Calculated properties

## Sr-Au-Al compound SrAuAl<sub>3</sub> (I4mm)
PBEsol results
volume per atom: 21 Å^3/atom

## B<sub>2</sub>PAs (P-4m2), pressure: 4 GPa
PET-OMat-S (machine-learned potential) results
volume per atom: 12 Å^3/atom

## Ga3AlSb4 (Amm2)
SOGGA results
volume per atom: 28 Å^3/atom

## molybdenum aluminum silicide (Mo<sub>6</sub>AlSi) (Pm-3)
PET-MAD-S 1.6 (machine-learned potential) results
volume per atom: 15 Å^3/atom

## ZnLi<sub>2</sub>GeSe<sub>4</sub> (I-42m)
r2SCAN results
volume per atom: 23 Å^3/atom
expt.: ZnLi2GeSe4 (Pc): volume = 23.15 Å³/atom (296 K, diffraction)

## yttrium nickel silicide (YNiSi) (P-6m2)
PBEsol results
volume per atom: 17 Å^3/atom

## lead zinc sulfide (PbZnS<sub>2</sub>) (Pmn2<sub>1</sub>)
PET-OMAD-S (machine-learned potential) results
volume per atom: 24 Å^3/atom

## zinc selenide (ZnSe) (Fm-3m), (001)-plane biaxial strain: +2%
PET-OMat-S (machine-learned potential) results
volume per atom: 20 Å^3/atom
expt.: unstrained ZnSe (F-43m): volume = 22.55 Å³/atom (diffraction)